Calculated properties

According to DFT-r2SCAN, HgSrO₂ [R3̄m, No. 166] has a lattice constant a of 3.840 Å, a lattice constant c of 19.18 Å, a density of 6.514 g/cm³, a mean distance to the nearest neighbour of 2.119 Å and a shortest distance between two atoms of 1.983 Å.

At the DFT-r2SCAN level, scandium incorporated on the hafnium sublattice (Sc_Hf) in ordered HfGa₀.₅Al₁.₅ [R3̄m, No. 166] (1/8 substitution) shows a substitution energy of -0.15 eV.

As measured, undoped LiBr (Fm-3m) has a band gap of 7.6 eV. According to DFT (LDA), tellurium incorporated on the bromine sublattice (Te_Br) in zincblende LiBr (1/27 substitution) has a calculated widest gap near the Fermi level of 3.152 eV and a calculated gap between filled and empty levels of 0.000 eV.

According to DFT-PBEsol, Ag₁₁CuTi₄ [Pm3̄m, No. 221] has a density of states within about 0.4 eV of the Fermi level of 0.784 states/eV per atom.